Within r2SCAN, hexagonal Fr2GdF6 (No. 189) is found to have a C_abs/V of a small sphere in water (400–700 nm) of 0.44 μm²/μm³ and a C_abs/V of a small sphere in water (700–1350 nm) of 5.3 μm²/μm³.
monoclinic CuMgMn3O8 (No. 8) was studied in r2SCAN+U, where its theoretical minimum direct band gap equals 1.33 eV.
AgNpH2Cl8 (P-1) was studied in HSE06, where its theoretical bandgap equals 1.5 eV.
trigonal PbB2O3F2 (No. 157) was studied in r2SCAN, where its slope of Eg versus pressure equals 53.3 meV/GPa, its theoretical slope of Eg versus the natural logarithm of volume equals -3.44 eV, its theoretical hydrostatic deformation potential of the lowest direct gap (dE/d ln V) equals -4.34 eV and its K equals 64.6 GPa.
tetragonal CsRb2ZnH5 (No. 140) was studied in r2SCAN, where its electron effective mass in the ab plane equals 0.78 m0 and its electron m* (∥ c) equals 0.59 m0.
Within r2SCAN, tetragonal Ca2Pd4SnSb3 (No. 115) is found to have an average Bader volume of Ca of 15.2 Å3, an average Bader volume of Pd of 22.8 Å3, an average Bader volume of Sn of 23.5 Å3 and an average Bader volume of Sb of 26.3 Å3.
CsHgI2F (P21/m) was studied in r2SCAN+rVV10, where its 5p orbital population per Cs atom (occupied states) equals 6.0, its centre of gravity of the occupied Cs 5p states with respect to the top of the valence band equals -6.59 eV, its 5d orbital population per Hg atom (occupied states) equals 9.9, its centre of gravity of the occupied Hg 5d states with respect to the top of the valence band equals -5.61 eV, its 5p orbital population per I atom (occupied states) equals 5.5 and its centre of gravity of the occupied I 5p states with respect to the top of the valence band equals -0.99 eV.
alpha-ThCl4 was studied in r2SCAN+rVV10, where its single-crystal elastic constant C11 equals 48.0 GPa, its single-crystal elastic constant C12 equals 9.5 GPa, its single-crystal elastic constant C13 equals 25.3 GPa, its single-crystal elastic constant C33 equals 93.3 GPa, its single-crystal elastic constant C44 equals 18.5 GPa and its single-crystal elastic constant C66 equals 4.8 GPa.
Within r2SCAN, ε-FeSi-type NiSi is found to have an unscreened plasma energy of the conduction electrons of 2.93 eV, a lowest plasmon energy ħω_pl of 21.37 eV, a quasi-static Q_LSPR (−ε1/ε2) at 633 nm of 0.21, an αs (opaque sample) of 41 %, a T_vis of a 10 nm film of 23 % and an average interband ε₂ between 800 and 2500 nm of 43. When NiSi (Pnma) is measured, the plasma energy is 3.8 eV (Drude fit to optical constants).
HfZr2Co4As4 (Pm) was studied in r2SCAN, where its average Bader volume of Hf equals 13.8 Å3, its average Bader volume of Zr equals 13.6 Å3, its average Bader volume of Co equals 13.0 Å3 and its average Bader volume of As equals 20.5 Å3.
Ga2Se5 (C2/m) was studied in r2SCAN with spin–orbit coupling, where its spin splitting of the valence band equals 0.00 meV, its linear-in-k valence-band spin-splitting parameter equals 0.00 eV Å, its conduction-band spin splitting equals 0.00 meV and its conduction-band spin-splitting coefficient α equals 0.00 eV Å.
Within r2SCAN, hexagonal ZrTaGaC (No. 187) is found to have a mean net atomic charge of Zr from Bader analysis of 1.57 e, a mean net atomic charge of Ta from Bader analysis of 1.41 e, a mean net atomic charge of Ga from Bader analysis of -0.90 e and a mean net atomic charge of C from Bader analysis of -2.07 e.
Within r2SCAN with spin–orbit coupling, rhombohedral BaF4 (No. 166) is found to have a spin splitting of the valence band of 0.00 meV, a linear-in-k valence-band spin-splitting parameter of 0.00 eV Å, a conduction-band spin splitting of 0.00 meV and a conduction-band spin-splitting coefficient α of 0.00 eV Å.
tetragonal Hf2ZrZn3 (No. 123) was studied in r2SCAN, where its ρ × λ (worst axis) equals 48.2 ×10⁻¹⁶ Ω m².
monoclinic RhTeI (No. 11) was studied in r2SCAN+rVV10, where its E_f equals -0.4 eV/atom.
tetragonal Ba2FeInO6 (No. 123) was studied in r2SCAN+U, where its mean net atomic charge of Ba from Bader analysis equals 1.60 e, its mean net atomic charge of Fe from Bader analysis equals 1.93 e, its mean net atomic charge of In from Bader analysis equals 2.00 e and its mean net atomic charge of O from Bader analysis equals -1.19 e.